Sr2(VO)3(SeO3)5 (Pnma): theory against experiment

### Volume
| source | value | notes |
|---|---|---|
| r2SCAN+D3 | 14.22 Å³/atom | calculated |
| B3LYP | 15.39 Å³/atom | calculated |
| LDA | 13.33 Å³/atom | calculated |
| PBE+D3 | 14.47 Å³/atom | calculated |
| HSE06 | 14.83 Å³/atom | calculated |
| HSE06+D3 | 14 Å³/atom | calculated |
| PBE | 15.29 Å³/atom | calculated |
| r2SCAN | 14.54 Å³/atom | calculated |
| PBEsol | 14.21 Å³/atom | calculated |
| r2SCAN+rVV10 | 14.14 Å³/atom | calculated |
| revPBE+D3 | 14.49 Å³/atom | calculated |
| BLYP | 16.02 Å³/atom | calculated |
| r2SCANh | 14.46 Å³/atom | calculated |
| PBE0 | 14.8 Å³/atom | calculated |
| measured | 14.57 Å³/atom | 293 K, diffraction |